PBEsol predicts that SnMgAu2Sr (space group I-4m2, no. 119) (remark: without LO-TO splitting) has a highest Γ-point phonon frequency of 228 cm^-1. HSE06 gives Al3NiCoRu (space group P4mm, no. 99) (ε_biax = -2% in the (110) plane) (remark: without LO-TO splitting) a highest Γ-point phonon frequency of 443 cm^-1. MACE-MPA-0 (machine-learned potential) gives Cu2Sb-type MnAlGe (space group P4/nmm) (+2% biaxial strain in the (110) plane, other dimensions held) (remark: without LO-TO splitting) a highest Γ-point phonon frequency of 267 cm^-1. EAM (force field) gives W2ZrTa3 (space group P4/mmm, no. 123) (+2% uniaxial strain parallel to [001]) (remark: without LO-TO splitting) a highest Γ-point phonon frequency of 184 cm^-1. r2SCAN gives Sc3Se2Te2 (space group C2/m, no. 12) (remark: without LO-TO splitting) a highest Γ-point phonon frequency of 259 cm^-1. PBEsol predicts that V2TiTa3C6 (space group P4mm, no. 99) (remark: without LO-TO splitting) has a highest Γ-point phonon frequency of 733 cm^-1. optB88-vdW predicts that potassium niobate (space group P4mm, no. 99) (-1.5% uniaxial strain parallel to [001]) (remark: without LO-TO splitting) has a highest Γ-point phonon frequency of 562 cm^-1. Experiment gives unstrained KNbO3 (orthorhombic perovskite, Amm2) a highest zone-centre phonon of 601 cm⁻¹ (ceramic, Raman). PBEsol gives PtBa4P (space group P2/m, no. 10) (remark: without LO-TO splitting) a highest Γ-point phonon frequency of 210 cm^-1. PET-OMAD-S (machine-learned potential) gives Ca3Se2Te (space group P-3m1, no. 164) (at a pressure of 3 GPa) (remark: without LO-TO splitting) a highest Γ-point phonon frequency of 262 cm^-1. GFN1-xTB (tight binding) gives In2Al3P5 (space group I-4m2) (at 3 GPa) (remark: without LO-TO splitting) a highest Γ-point phonon frequency of 407 cm^-1. PET-MAD-S 1.6 (machine-learned potential) gives Nb4Mn (space group I4/m) (+3% biaxial strain in the (001) plane, other dimensions held) (remark: without LO-TO splitting) a highest Γ-point phonon frequency of 224 cm^-1. PBEsol gives Si (space group Ia-3) (remark: doubtful: differences from other cells or methods may come from unequal k-meshes, smearings or other settings; without LO-TO splitting) a highest Γ-point phonon frequency of 458 cm^-1. Experiment gives Si (diamond cubic, Fd-3m) a highest zone-centre phonon of 520 cm⁻¹ (single crystal, micro-Raman). PBEsol predicts that Ga4HgP4Se (space group R3m, no. 160) (remark: without LO-TO splitting) has a highest Γ-point phonon frequency of 369 cm^-1. PET-OMAD-S (machine-learned potential) gives Ni2ZrSi2 (space group I4/mmm, no. 139) (at a pressure of 7.5 GPa) (remark: without LO-TO splitting) a highest Γ-point phonon frequency of 538 cm^-1. r2SCAN gives Mg2Zn2SSe3 (space group P3m1) (-2% uniaxial strain along [11-20]) (remark: without LO-TO splitting) a highest Γ-point phonon frequency of 375 cm^-1. PBEsol predicts that AlGa3P4 (space group P3m1) (remark: without LO-TO splitting) has a highest Γ-point phonon frequency of 443 cm^-1. PET-OMAD-S (machine-learned potential) predicts that AuCaSrSb (space group F-43m, no. 216) (+1.5% uniaxial strain parallel to [100]) (remark: without LO-TO splitting) has a highest Γ-point phonon frequency of 156 cm^-1. PBEsol gives BiLuO3 (space group R-3, no. 148) (at a pressure of 2 GPa) (remark: without LO-TO splitting) a highest Γ-point phonon frequency of 558 cm^-1. PBEsol predicts that Mo2GeSi3 (space group C2) (remark: without LO-TO splitting) has a highest Γ-point phonon frequency of 395 cm^-1. HSE06 predicts that Hg2Cd4Se2TeS3 (space group C2, no. 5) (remark: without LO-TO splitting) has a highest Γ-point phonon frequency of 268 cm^-1. SevenNet-0 (machine-learned potential) predicts that InMgBr2Cl (space group P4/mmm, no. 123) (+1% uniaxial strain parallel to [110]) (remark: without LO-TO splitting) has a highest Γ-point phonon frequency of 276 cm^-1. PBEsol predicts that IrRuSrAs2 (space group I-4m2, no. 119) (remark: without LO-TO splitting) has a highest Γ-point phonon frequency of 261 cm^-1. PBEsol gives lanthanum oxyselenide (space group I4/mmm, no. 139) (ε_biax = -1% in the (001) plane) (remark: without LO-TO splitting) a highest Γ-point phonon frequency of 463 cm^-1. PET-OMat-S+D3(BJ) (machine-learned potential) predicts that Mo2WS4Te2 (space group Cm, no. 8) (+1% uniaxial strain parallel to [010]) (remark: without LO-TO splitting) has a highest Γ-point phonon frequency of 430 cm^-1.